When KSr4Ti2Ta6Ru16Sn8 (I4mm) is calculated with r2SCAN+rVV10, the magnetic moment is 0.00 Bohr magnetons per atom. We ran DFT (r2SCAN) on ReAl2 (I4/mmm) and found that its formation energy from the elements is -0.29 eV/atom. We ran DFT (r2SCAN) on the (02-21) Y2OsIr3 surface (R-3m) and found that its work function φ is 4.00 eV. When Pr4Ru3Rh12Hg9B8 (Cmmm) is calculated with DFT (r2SCAN) (remark: 4f moments left out), the magnetic moment is 0.00 Bohr magnetons per atom. We ran DFT (r2SCAN) on GdGe39SbSe32S7 (P1) (remark: the magnetic order is undecided) and found that its maximum local moment m_max is 7.00 μB, its saturation magnetisation μ_0M_s is 0.04 T and its energy gain of the FM state over the most stable alternative spin configuration is 0.0 meV per magnetic atom. We ran DFT (r2SCAN) on Sc7Ga(AsO4)8 (P-4m2) and found that its formation energy from the elements is -2.34 eV/atom. We ran DFT (r2SCAN) on Ca8W7TeO32 (P-4) and found that its bulk modulus B0 is 85 GPa. When Re5B6 (P6_3/mmc) is calculated with DFT (r2SCAN), the bulk modulus B0 is 362 GPa. When the (0001) ordered GaSe0.75S0.25 surface (P6_3mc) is calculated with r2SCAN+rVV10, the surface energy γ is 0.13 J m⁻². We ran DFT (r2SCAN) on delta-UO3 and found that its theoretical minimum vertical gap between the valence and conduction bands is 2.01 eV. Experimentally, UO3 (P21) has a band gap of 2.17 eV (experimental value quoted from Idriss). We ran DFT (r2SCAN) on Sc2TaC2Br (P-3m1) and found that its volume per atom is 14.6 Å³/atom. We ran DFT (r2SCAN) on Ag10Tc(PO4)4F (I-4) and found that its D_calc is 5.92 g/cm3, its energy relative to competing phases is 98 meV per atom and its E_coh is 4.26 eV/atom.